{"formula": "Cu5S4", "sg": "I-42m", "xc": "r2SCAN+rVV10", "bulk modulus [GPa]": 94}
{"formula": "Mg2SnSe4", "sg": "Pnma, #62", "xc": "r2SCAN+rVV10", "bulk modulus [GPa]": 48}
{"formula": "MnNi6Al", "sg": "P4/mmm, #123", "xc": "r²SCAN", "bulk modulus [GPa]": 193}
{"formula": "Nb36Ga17C18As", "sg": "P-6m2", "xc": "GGA-PBEsol", "bulk modulus [GPa]": 192}
{"formula": "LuAsO4", "sg": "I41/a, #88", "xc": "r²SCAN", "bulk modulus [GPa]": 170}
{"formula": "ordered Hg0.8Cd0.2Se", "sg": "I-4m2, #119", "xc": "GGA-PBEsol", "bulk modulus [GPa]": 51}
{"formula": "Sr2Ta5O9", "sg": "P4/mmm, #123", "xc": "r2SCAN+rVV10", "bulk modulus [GPa]": 218}
{"formula": "RuCuZn2", "sg": "Fm-3m, #225", "xc": "r²SCAN", "bulk modulus [GPa]": 173}
{"formula": "Tl5Cu14Se10", "sg": "C2/m, #12", "xc": "r2SCAN+rVV10", "bulk modulus [GPa]": 50}
{"formula": "PtSi29N40", "sg": "P1, #1", "xc": "r²SCAN", "bulk modulus [GPa]": 242}
{"formula": "Sr15Cu8Ir8SbO48", "sg": "P1", "xc": "r2SCAN+U", "bulk modulus [GPa]": 133}
{"formula": "Sm2Sn2O7", "sg": "Fd-3m", "xc": "r²SCAN", "bulk modulus [GPa]": 185, "observed": "bulk modulus = 194 GPa (polycrystal, ultrasonic resonance)"}
{"formula": "C49 TiSi2", "sg": "Cmcm", "xc": "DFT-LDA", "bulk modulus [GPa]": 148, "observed": "TiSi2 (Fddd): bulk modulus = 148.9 GPa (single crystal, Hill average of Nakamura's measured elastic constants)"}
{"formula": "Ta4WMn", "sg": "P4/mmm, #123", "xc": "r²SCAN", "bulk modulus [GPa]": 234}
{"formula": "Y2GaS", "sg": "Cmcm, #63", "xc": "r2SCAN+rVV10", "bulk modulus [GPa]": 86}
{"formula": "half-Heusler TiPdSn", "sg": "F-43m", "xc": "r2SCAN+rVV10", "bulk modulus [GPa]": 136}